Computed values

With HISS, we obtain for MnCo3Ga4 (P4/mmm, #123) (+2% uniaxial strain along [001]) a volume per atom of 13 Å^3/atom. With PET-MAD-S 1.6 (machine-learned potential), we obtain for NbPtZn (P-6m2, #187) a volume per atom of 15 Å^3/atom. Calculations on Ag2YInI6 (R3, #146) with LDA yield a volume per atom of 34 Å^3/atom. Calculations on TaGa (Cmmm, #65) with HSE06 yield a volume per atom of 16 Å^3/atom. Calculations on Co2N (Pnnm, #58) with PET-OMat-S (machine-learned potential) yield a volume per atom of 9 Å^3/atom. In the lab, Co2N (Pnnm) shows a volume of 9.52 Å³/atom (diffraction). Calculations on Ti2TaW5 (C2/m, #12) with r2SCAN+SOC yield a volume per atom of 16 Å^3/atom. With PBEsol, we obtain for GaAl3P2As2 (Pmm2) (at 6 GPa) a volume per atom of 20 Å^3/atom. With PBEsol, we obtain for Mg3CdO4 (P-43m, #215) a volume per atom of 13 Å^3/atom. With PBEsol, we obtain for SrCo2In2 (I4/mmm, #139) a volume per atom of 21 Å^3/atom. Calculations on In7SnPb (P312, #149) with OFR2 yield a volume per atom of 26 Å^3/atom. Calculations on Zr2MoAu (Fm-3m, #225) with LDA yield a volume per atom of 18 Å^3/atom. With PBEsol, we obtain for Gd2O2Se (P-3m1) a volume per atom of 18 Å^3/atom. Experiment gives it a volume of 17.81 Å³/atom (diffraction). With r2SCAN+rVV10, we obtain for WMo2O8 (P-3m1, #164) (+3% biaxial strain in the (0001) plane) a volume per atom of 15 Å^3/atom. With r²SCAN, we obtain for CsRbHgTe (F-43m, #216) a volume per atom of 43 Å^3/atom. With optPBE-vdW, we obtain for HfNiGa (I4mm, #107) a volume per atom of 16 Å^3/atom. Calculations on ScGaAl2N4 (Cm, #8) (-2% uniaxial strain along [001]) with SevenNet-l3i5+D3(BJ) (machine-learned potential) yield a volume per atom of 12 Å^3/atom.